Computed values

A-type Lu2O3 (P-3m1)
functional: optB88-vdW
calculated smallest direct gap: 3.811 eV
observed: Lu2O3 (cubic, Ia-3): band gap 5.8 eV

AlScP₂ (#156), at 4 GPa
functional: GW (G0W0@PBE)
calculated smallest direct gap: 2.660 eV

GaAlSc₂N₄ (#47)
functional: PBE0
calculated smallest direct gap: 2.712 eV

coesite (SiO₂) (#15), +2.25% biaxial strain in the (001) plane
functional: HSE06@PBE
calculated smallest direct gap: 7.607 eV
observed: unstrained SiO2 (P42/mnm): optical gap 8.75 eV (single crystal, 290 K, optical absorption threshold)

Bi₂SbTe₃ (#156), -2% biaxial strain in the (0001) plane
functional: PBE+D3(BJ)
remark: doubtful: the gap is so narrow that the bands may be crossed or inverted
calculated smallest direct gap: 0.115 eV

InS (R3m), at 1.5 GPa
functional: HSE06@PBE
calculated smallest direct gap: 1.387 eV
observed: InS (orthorhombic, Pnnm) at ambient pressure: smallest direct gap 2.58 eV (single crystal, 10 K, optical absorption)

AlInAsSb (#25)
functional: HSE06 hybrid DFT
calculated smallest direct gap: 0.759 eV

berlinite-type GaPO₄, +4.5% shear strain between [1-100] and [0001]
functional: r2SCAN+D3(BJ)-ATM
calculated smallest direct gap: 5.501 eV
observed: unstrained GaPO4 (P3121): band gap 7.1 eV

In3AlB2P6 (Cm)
functional: HSE06@PBE
calculated smallest direct gap: 1.261 eV

Ga₂CdGeN₄ (#82), +0.75% biaxial strain in the (001) plane
functional: WC
calculated smallest direct gap: 0.928 eV

GeTiO₃ (#221)
functional: HSEsol
calculated smallest direct gap: 3.123 eV

3C-AlN, +0.75% uniaxial strain along [111]
functional: PBEsol+D3(BJ)
calculated smallest direct gap: 4.285 eV
observed: AlN (F-43m): smallest direct gap 5.93 eV (film, spectroscopic ellipsometry)